Computed values

## scandium oxychloride (ScOCl) (space group Pmmn)
LDA (VWN) results
remark: doubtful
mean electron effective mass: 1.71 m_e

## MgIr₂Sn₂ (space group P3̄m1)
GGA-PBEsol results
bulk modulus: 139 GPa

## La2Fe2O3S2 (space group I4/mmm), +2.4% uniaxial strain along [110]
PET-OMat-S (machine-learned potential) results
energy relative to the unstrained cell: 4.481 meV/atom
uniaxial stress, positive in tension: 3.590 GPa

## PtPd3Fe4 (space group I4/mmm)
PBEsol+DMFT results
calculated band gap: 0.00 eV

## YTaN₂O (space group P4mm), at 5 GPa
TPSSh results
calculated smallest direct gap: 1.900 eV
measured: YTaN2O (alloy, Pnma) at ambient pressure: band gap 2.1 eV (diffuse reflectance)

## Lu2IrCo (space group P4/mmm)
N12 results
net magnetic moment: 0.09 μB/atom

## ZrIr₂Pt (space group P4/mmm)
r²SCAN results
elastic constant C13: 201.9 GPa
elastic constant C33: 427.7 GPa
elastic constant C44: 196.3 GPa
Poisson's ratio (Hill average): 0.256
longitudinal speed of sound in a polycrystal: 5.271 km/s
transverse speed of sound in a polycrystal: 3.020 km/s

## Ti₂VCN₂ (space group I4mm), at 8 GPa
HSE results
calculated band gap: 0.00 eV